First-principles data

hexagonal Ti3Rh2In3 [P-62m] by PBEsol => density of electronic states g(E) within roughly 0.2 eV on either side of the Fermi level 0.604 states/eV per atom
CsIF6 [R-3m] by PBEsol (remark: doubtful: two programs disagree under PBEsol) => strong-absorption onset (α = 10 μm⁻¹) 3.898 eV, refractive index n (λ = 193 nm) 1.507, 193 nm extinction coefficient 0.582
GeSiC3 [Imm2], at 2.5 GPa by PBEsol => mean atomic volume 10 A^3/atom
orthorhombic CoNiAgCu [Pmm2], uniaxial strain ∥ [001]: +1%, transverse dimensions constant by PBEsol+DMFT => maximum PM-phase persistent d-shell moment 1.389 μB, maximum short-time (τ = 0) d-shell moment 1.764 μB, mass enhancement m*/m 4.247
orthorhombic TiZr7 [Immm] by r2SCAN => density of electronic states g(E) within roughly 0.2 eV on either side of the Fermi level 1.036 states/eV per atom
trigonal PdNi3Au3In3 [P3m1], biaxial ε∥ = -2.4%, (0001) plane by PET-OMat-S (machine-learned potential) => energy relative to the unstrained structure 12.57 meV atom⁻¹, mean biaxial stress (tension positive) -4.717 GPa
L12 Pt3Sn, uniaxial strain ∥ [111]: +2%, transverse dimensions constant by HSE12s => calculated band gap 0.0 eV
hexagonal BaCaSi4 [P6/mmm] by LDA (remark: doubtful: it includes the strain energy of another functional's geometry) => E_form -0.4 eV per atom
monoclinic AlNi [C2/m], under biaxial strain of +3% in the (001) plane, other dimensions fixed by r2SCAN => density of electronic states g(E) within roughly 0.2 eV on either side of the Fermi level 0.426 states/eV per atom, energy relative to the unstrained structure 24.43 meV atom⁻¹, mean biaxial stress (tension positive) 9.809 GPa
B2 ruthenium aluminide [Pm-3m], under +4.5% shear between [001] and [110] by OFR2 => density of electronic states g(E) within roughly 0.2 eV on either side of the Fermi level 0.771 states/eV per atom, mean magnitude of the group velocity on the Fermi surface 5.628 10⁵ m/s, energy relative to the unstrained structure 11.51 meV atom⁻¹, tangential stress 6.252 GPa
tetragonal V5RuGe2 [P-4m2] by MACE-MPA-0 (machine-learned potential) => lowest ω_opt(Γ) (< 0 if imaginary) 112.2 cm-1
monoclinic CaMg5GaSn [C2/c] by LDA => mean atomic volume 24 A^3/atom
trippkeite copper(II) metaarsenite, under biaxial strain of +1.5% in the (110) plane, other dimensions fixed by r²SCAN+D3(BJ) (remark: doubtful) => mh* (harmonic average over directions) 2.728 m_e
MgZnLa2Al2 [Immm] by r2SCAN => bulk modulus B0 47 GPa
monoclinic La2Si2O7 (lanthanum disilicate) [C2/m] by LDA => calculated min. direct gap 4.505 eV
Ba2CoPO6 [Fm-3m] by PBEsol (remark: without LO-TO splitting) => highest-frequency Γ mode without LO–TO splitting 654 cm-1
rhombohedral Zr2VAl3 [R-3m], non-spin-polarized by WC (remark: doubtful: it includes the strain energy of another functional's geometry) => relative energy vs. FM start 0.31 meV per V atom
MnSn2 [I4/mmm] by PBEsol (remark: not the ground state) => mean atomic volume 21 A^3/atom; vs expt.: MnSn2 (I4/mcm): volume 19.94 Å³/atom (157 K, diffraction)
Sr2Mn4Si3Ge [Amm2], at 6 GPa by r2SCAN (remark: doubtful: the cells may be in different spin or electronic states, so their differences needn't come from the stated change) => mean atomic volume 17 A^3/atom
AuAgS4 [P2/c] by MGGAC => mh* (harmonic average over directions) 0.594 m_e
Sc3CoAg2 [P4/mmm] by PBEsol => E_form -0.3 eV per atom
tetragonal Mg4ZrAg5 [P4/mmm], biaxial ε∥ = -1%, (110) plane by PBEsol => density of electronic states g(E) within roughly 0.2 eV on either side of the Fermi level 0.469 states/eV per atom, energy relative to the unstrained structure 1.928 meV atom⁻¹, mean biaxial stress (tension positive) -1.582 GPa
tetragonal LaCrCl2F4 [I4/mmm], AFM, alternating (110) planes by r²SCAN+rVV10 => calculated band gap 2.6 eV
orthorhombic BaAg2MnTe4 [I222] by HSE06 => density of electronic states g(E) within roughly 0.2 eV on either side of the Fermi level 0.247 states/eV per atom, near-EF spin polarization 54.26 %, largest atomic spin magnetic moment 4.122 μB